Simulation summary

According to PET-OMat-S (machine-learned potential), the tantalum titanium silicide TaTiSi₂ [Cmmm] (-2% (001) biaxial strain) has a lowest optical phonon at the zone centre (negative if imaginary) of -45.59 cm⁻¹.

At the SevenNet-0 (machine-learned potential) level, the Mn-Fe-Ni compound MnFe₂Ni [P3m1] (remark: without LO-TO splitting) shows a highest zone-center phonon of 403 cm⁻¹.

At the LAK level, Sn₃ZrS₄Se₄ [P3m1] shows a hole mass (harmonic mean over directions) of 0.318 m_e.

At the PBE level, Ti2VCN2 [P-3m1] (-0.8% uniaxial strain along [0001]) (remark: doubtful) shows a mean transverse strain of 0.198 %.

At the EAM (force field) level, the Cu-Zr compound CuZr [Cm] (remark: doubtful: it relaxed to a cell whose proportions differ from the given one's by over 8%) shows a volume of 18 Å³ per atom.

At the PBEsol level, Pb2AlSbO6 [P4/mmm] shows a hole mass (harmonic mean over directions) of 0.500 m_e.

According to r²SCAN, Ru₃SiGe₄ [P3m1] (-2.25% biaxial strain parallel to (0001), zero out-of-plane strain) has a mean distance to the nearest neighbour of 2.394 Å, a shortest distance from Si to its first shell of neighbours of 2.363 Å and a longest distance from Si to its first shell of neighbours of 2.555 Å.

According to r2SCAN+D3(BJ), CuAu-ordered GaAlN₂ (+2% (001) biaxial strain) (remark: without LO-TO splitting) has a highest zone-center phonon of 689 cm⁻¹.

At the MACE-MPA-0 (machine-learned potential) level, L12 Pt₃Ni [Pm3̄m] shows a volume of 15 Å³ per atom.

According to LDA, NbZrSrKO₆ [F4̄3m] has a formation energy of -3.3 eV per atom.

According to r²SCAN, the Cu-Ni-Sn compound Cu₂NiSn [F4̄3m] has a density of states within about 0.2 eV of the Fermi level of 0.356 states/eV per atom and a mean Fermi velocity of 9.074 10⁵ m/s.

According to PET-OMat-S (machine-learned potential), the Be-Cu-Zn-Al compound Be₂CuZnAl₂ [Pm] has a formation energy of 0.1 eV per atom.

At the PBEsol level, TaW3 [Cmmm] shows a lattice constant a of 3.179 Å, a lattice constant b of 4.510 Å, a lattice constant c of 8.992 Å, a density of 18.87 g/cm³ and a mean distance to the nearest neighbour of 2.728 Å.

At the PBE level, the magnesium cadmium zinc sulfide MgCd₂ZnS₄ [P3m1] shows an electron effective mass of 0.16 electron masses.

At the HSE06@PBE level, PtBrCl [Cc] (+1.5% (010) biaxial strain) shows a calculated smallest direct gap of 2.504 eV.

When unstrained NiSi2 (Fm-3m) is measured, the density is 4.83 g/cm³. When unstrained NiSi2 (fluorite, Fm-3m) is measured, a = 5.395 Å. According to PBE, NiSi2 [Fm-3m] (+2% biaxial strain in the (111) plane) has a lattice constant a of 5.489 Å, a density of 4.618 g/cm³, a mean distance to the nearest neighbour of 2.349 Å, a shortest distance from Ni to its first shell of neighbours of 2.349 Å, a longest distance from Ni to its first shell of neighbours of 2.386 Å and a strain normal to the (111) plane of -1.552 %.

At the MS2 level, the Co-Cu-Sn compound CoCuSn₂ [P3̄m1] (-2.4% (112̄0) biaxial strain) shows a density of states within about 0.2 eV of the Fermi level of 0.550 states/eV per atom, a mean Fermi velocity of 6.326 10⁵ m/s, an energy relative to the unstrained cell of 11.94 meV/atom and a mean in-plane stress, positive in tension of -4.516 GPa.

At the revPBE level, the strontium hafnium ruthenium oxide Sr₂HfRuO₆ [I4/m] (uniaxial ε_[110] = +2.4%, ε_⊥ = 0) shows a magnetic moment of 0.2 μB per atom.

Experimentally, unstrained CrCaO4 (I41/amd) has a density of 3.12 g/cm³. Experimentally, unstrained CrCaO4 (chromatite, I41/amd) has a = 7.242, c = 6.29 Å. At the PBE level, zircon-type CrCaO₄ (+0.75% (001) biaxial strain) shows a lattice constant a of 7.392 Å, a lattice constant c of 6.291 Å, a density of 3.015 g/cm³, a mean distance to the nearest neighbour of 1.789 Å, a shortest distance from Cr to its first shell of neighbours of 1.658 Å and a longest distance from Cr to its first shell of neighbours of 1.658 Å.

As measured, GaAl3N4 (alloy, P63mc) has a band gap of 5.2 eV (film, doped, 295 K, photoluminescence). According to GW (G0W0@PBE), the gallium aluminum nitride GaAl₃N₄ [Pm] has a calculated band gap of 5.0 eV.

Experimentally, unstrained BAs (F-43m) has a volume of 13.63 Å³/atom (diffraction). According to r2SCAN+rVV10, BAs [P6₃/mmc] (+3% (0001) biaxial strain) has a volume of 20 Å³ per atom.

Experiment gives In0.5Al0.5P (zincblende random alloy, F-43m) a smallest direct gap of 2.6 eV (film, low-temperature optical absorption). At the PBEsol level, the indium aluminum phosphide InAlP₂ [P4̄m2] (under uniaxial strain of +2.4% in the [001] direction) shows a calculated band gap of 1.4 eV.

As measured, unstrained KMgF3 (Pm-3m) has a volume of 12.70 Å³/atom (diffraction). According to SevenNet-l3i5+D3(BJ) (machine-learned potential), cubic perovskite KMgF3 [Pm-3m] (+0.5% biaxial strain in the (110) plane) has a volume of 13 Å³ per atom.

According to SCAN, HfSi₂O₆ [C2] has a volume of 15 Å³ per atom.